DFT results

Task: estimate the HSE06 result for AgZn2GaS2Se2 in Cm.
Answer: mean atomic volume 23 Å³/atom

Q: What does BEEF-vdW give for Ta5Al in C2/m, no. 12 (under an applied pressure of 9 GPa)?
A: The mean atomic volume is 17 Å³/atom.

Q: What does PBEsol give for Pb3ZrTi2O9 in Pm, no. 6 (uniaxial strain ∥ [001]: +0.8%)?
A: The mean atomic volume is 13 Å³/atom.

Q: What does PBEsol give for Co in P4132 (-2.4% biaxial strain in the (001) plane)?
A: The mean atomic volume is 10 Å³/atom.
As measured, unstrained Co (Fm-3m) has a volume of 11.13 Å³/atom (291 K, diffraction).

Task: estimate the r2SCAN result for AgIn8 in I4/mmm, no. 139 (under an applied pressure of 4 GPa).
Answer: mean atomic volume 23 Å³/atom

Task: estimate the PBEsol result for Pt4GeTe5 in R-3m (+1.2% biaxial strain in the (11-20) plane).
Answer: mean atomic volume 22 Å³/atom

Q: What does PET-OMat-S+D3(BJ) (machine-learned potential) give for Hf2SSe3 in P3m1, no. 156?
A: The mean atomic volume is 24 Å³/atom.

Task: estimate the PBEsol result for GaVO4 in Pnc2, no. 30.
Answer: mean atomic volume 10 Å³/atom

Q: What does r2SCAN give for Mo4AlGeC2 in P-6m2, no. 187 (-2.4% isotropic strain within the (10-10) plane)?
A: The mean atomic volume is 13 Å³/atom.

Q: What does PBEsol give for Pt2Ni in Immm, no. 71 (ferromagnetic (110) sheets with alternating magnetization)?
A: The mean atomic volume is 14 Å³/atom.

Q: What does SevenNet-l3i5 (machine-learned potential) give for SrNi2P2 in I4/mmm, no. 139?
A: The mean atomic volume is 17 Å³/atom.

Q: What does MACE-MPA-0 (machine-learned potential) give for Y3C in R-3m, no. 166 (under an applied pressure of 1 GPa)?
A: The mean atomic volume is 25 Å³/atom.

Task: estimate the PBEsol result for Cd2SnSTeSe in Cmcm, no. 63.
Answer: mean atomic volume 24 Å³/atom

Q: What does PBEsol give for PdNi2Al in P4/mmm?
A: The mean atomic volume is 12 Å³/atom.

Q: What does BEEF-vdW give for Hf3NbC3N in Amm2, no. 38?
A: The mean atomic volume is 12 Å³/atom.

Q: What does r2SCAN+D3(BJ) give for Sb2S7 in P-1, no. 2 (-1% isotropic strain within the (001) plane)?
A: The mean atomic volume is 26 Å³/atom.

Task: estimate the PET-OMAD-S+D3(BJ) (machine-learned potential) result for Li2MgI4 in Cmmm, no. 65.
Answer: mean atomic volume 27 Å³/atom

Task: estimate the r2SCAN result for Ti2TaCu6 in P6/mmm, no. 191 (under an applied pressure of 4.5 GPa).
Answer: mean atomic volume 13 Å³/atom

Q: What does PET-OMAD-S+D3(BJ) (machine-learned potential) give for 2H-YCuO2 (-1.2% isotropic strain within the (10-10) plane)?
A: The mean atomic volume is 15 Å³/atom.

Task: estimate the PET-OMAD-S+D3(BJ) (machine-learned potential) result for C7H5As in Pc, no. 7.
Answer: mean atomic volume 12 Å³/atom

Q: What does PBEsol+D3(BJ) give for CO2 in Pnma, no. 62?
A: The mean atomic volume is 14 Å³/atom.
In the lab, CO2 (Pa-3) shows a volume of 14.82 Å³/atom (150 K, diffraction).

Task: estimate the r2SCAN result for MgCuHfO4 in Imma, no. 74.
Answer: mean atomic volume 11 Å³/atom

Q: What does PBEsol give for Rb2Al2Se3S in P1, no. 1 (under an applied pressure of 1 GPa)?
A: The mean atomic volume is 28 Å³/atom.

Task: estimate the PBEsol result for PtSbS in P2_13, no. 198.
Answer: mean atomic volume 20 Å³/atom

Q: What does HSE06 give for Zn2Cd4Se3Te3 in Cm, no. 8?
A: The mean atomic volume is 30 Å³/atom.

Task: estimate the HSE06 result for BaGa2B2O7 in R32, no. 155.
Answer: mean atomic volume 16 Å³/atom
In the lab, BaGa2B2O7 (Cmcm) shows a volume of 12.36 Å³/atom (diffraction).

Q: What does HSE06 give for SrMoS4 in I4_1/amd, no. 141 (+4.5% isotropic strain within the (001) plane)?
A: The mean atomic volume is 32 Å³/atom.

Q: What does rVV10 give for C4H6N4O3Se2 in P-1, no. 2?
A: The mean atomic volume is 11 Å³/atom.

Q: What does PET-MAD-S 1.6 (machine-learned potential) give for In5As3S3 in Pmm2, no. 25?
A: The mean atomic volume is 29 Å³/atom.

Q: What does PET-OMat-S (machine-learned potential) give for Hf3Zr3PtSb2 in P-62m, no. 189 (-1% isotropic strain within the (0001) plane)?
A: The mean atomic volume is 22 Å³/atom.

Task: estimate the PBEsol result for HfTa2Si2 in P4/mbm, no. 127.
Answer: mean atomic volume 16 Å³/atom

Task: estimate the r2SCAN result for ZrCdAl2 in P4/mmm, no. 123.
Answer: mean atomic volume 18 Å³/atom